Computed values

CaF2 (No. 225), Pd-for-Ca substitution, site fraction 1/8 by DFT (r2SCAN) → net spin moment of the cell 2 μB, largest spin moment on one atom 1.547 μB
Hf2InB2 (Cmmm) by hybrid DFT (HSE06) → density of states within about 0.2 eV of the Fermi level 0.253 states/eV per atom
Pb2SnSSe2 (No. 164), Bi-for-Sn substitution, site fraction 1/4 by rSCAN → calculated gap between filled and empty levels 0.000 eV
Nb3WMo2Co7 (R3m), Ag substituting for Mo (8-fold site), 1 in 8 by DFT (r2SCAN) (remark: doubtful) → net spin moment of the cell 39.17 μB
RuNi2Ga3 (No. 123) by DFT-PBEsol → elastic constant C33 302.9 GPa, elastic constant C44 87.48 GPa, Poisson's ratio (Hill average) 0.322, longitudinal speed of sound in a polycrystal 5.533 km/s, transverse speed of sound in a polycrystal 2.834 km/s, elastic Debye temperature 408.2 K
MgAl2S4 (No. 121) by evGW0@r²SCAN → calculated band gap 5.06 eV; vs experimental value: MgAl2S4 (Pnma): band gap 4.33 eV (single crystal, 13 K, optical absorption)
Sc12TiIn3 (No. 123) by DFT (r2SCAN) → density of states within about 0.4 eV of the Fermi level 1.356 states/eV per atom
Ir4Ru5 (I4/mmm) by AM05 → density of states within about 0.4 eV of the Fermi level 0.916 states/eV per atom
ZrNi2In5 (C2/m), Fe substituting for Ni, 1 in 8 by OFR2 (remark: doubtful: it includes the strain energy of another functional's geometry) → substitution energy 0.93 eV
2H-AgAlO2 by HSE06+SOC → calculated widest gap near the Fermi level 2.882 eV, calculated gap between filled and empty levels 2.882 eV; vs experimental value: AgAlO2 (orthorhombic β, Pna21): band gap 2.95 eV
CaNi2In2 (C2/m) by DFT-PBEsol → volume 19.6 Å³/atom
L12 Pd3Sn, Cr-for-Sn substitution, site fraction 1/8 by PET-OMat-S+D3(BJ) (machine-learned potential) → substitution energy 2.34 eV
HfNbCSn (P63mc) by r²SCAN+SOC (remark: doubtful: it includes the strain energy of another functional's geometry) → energy of formation -0.68 eV/atom
SrSc2In3 (101) (No. 123), 13.8 Å thick film by GAM → density of states within about 0.2 eV of the Fermi level 0.906 states/eV per atom
CdZnS2 (No. 25), neutral Zn-site vacancy (site 1 of 2), 24 atoms/cell by DFT (LDA) (remark: doubtful: the moment doesn't fit the electron count, so bands are partly filled on this k-mesh) → calculated widest gap near the Fermi level 1.255 eV, calculated gap between filled and empty levels 0.000 eV
NpAl4 (100) (No. 74), 4.4 Å thick film by DFT (r2SCAN) (remark: not the ground state; doubtful: the result may have an error that comes from the set-up or the analysis) → largest spin moment on one atom 3.792 μB
Al5GaSe6 (No. 8) by PET-OMat-S+D3(BJ) (machine-learned potential) → energy of formation -0.64 eV/atom
BaCoSi2, (100) film, about 10 Å thick (on the ordered crystal's own axes), with Sr for the outermost Ba by DFT-PBEsol → work function 3.55 eV
Mg3CuAl3Ge2 (No. 157), neutral Mg self-interstitial, 27 atoms/cell by DFT (r2SCAN) → largest shift of a host atom 2.643 Å
HfNiGa (10-10) (No. 189), 11.8 Å thick film by optB88-vdW → density of states within about 0.2 eV of the Fermi level 0.595 states/eV per atom
MnTiF6 (001) (No. 225), 7.9 Å thick film by PBEsol+SOC → calculated band gap 1.64 eV
BiIn2SbTe6, neutral Te-site vacancy (site 5 of 6) in a sheet, 20 atoms/cell by DFT (r2SCAN) → calculated widest gap near the Fermi level 0.433 eV, calculated gap between filled and empty levels 0.433 eV
LaScTiIr2 (I-4m2) by OFR2 (remark: doubtful: it includes the strain energy of another functional's geometry) → energy of formation -0.82 eV/atom
CoCu3Au4In4 (P2/m) by PBEsol+DMFT → largest lasting moment of a d shell in the paramagnet 0.319 μB, largest instantaneous moment of a d shell 1.456 μB, mass enhancement of the quasiparticles 1.241